DFT results

crystal, space group, case, theory, remark, theoretical smallest direct gap [eV], lab value
GeBrI, -, "2D slab, +1% equibiaxial in-plane strain", PBE, -, 2.757, -
ordered Ga0.5Al0.5N, P3m1, -2% (0001) biaxial strain, GW (G0W0@PBE), -, 3.966, -
ordered W0.75Mo0.25Se2, P-6m2, uniaxial [11-20] strain of +1%, LDA, -, 1.196, -
Sr2CaTi2O7, I4mm, +0.75% shear deformation between [001] and [110], PBE, "doubtful: the cells may differ in a second way, such as a distortion that only some of them made, so their differences needn't come from the stated change", 2.230, -
2H-GaP, -, -, PBE0@PBE, -, 2.698, "GaP (P63mc): band gap = 2.19 eV (nanostructure, film, 10 K, photoluminescence excitation)"
Rb2Ni3S4, Fmmm, uniaxial [010] strain of -0.75%, HSE06, -, 2.659, -
BaZnO2, P3121, -, PBE, -, 2.352, -
ordered AlTe0.25Se0.5S0.25, P3, -, HSE06@PBE, -, 1.845, -
GeSi11, C2, +2.25% shear deformation between [100] and [010], RPBE, -, 0.610, -
trigonal Te, P3121, "under biaxial strain of +2% in the (0001) plane, other dimensions fixed", HSE06, -, 0.752, "unstrained Te (P3121): band gap = 0.32 eV (300 K, direct)"
ordered In0.25Al0.75N, P3m1, +2% (0001) biaxial strain, HSE06@PBE, -, 2.443, -
ScInO3, R32, +2% (0001) biaxial strain, HSE06, -, 4.443, -
ordered InGa0.5Al0.5O3, P-6m2, -2% (11-20) biaxial strain, HSE06@PBE, -, 3.936, -
YAlPAs, R3m, -, HSE06@PBE, -, 2.333, -
Al4P2BiSb, Pmm2, uniaxial [010] strain of +2.4%, PBE0, -, 1.431, -
rhombohedral GeSe, R3m, -, GW (G0W0@PBE), -, 0.584, "GeSe (Pnma): smallest direct gap = 1.15 eV (single crystal, room-temperature absorption)"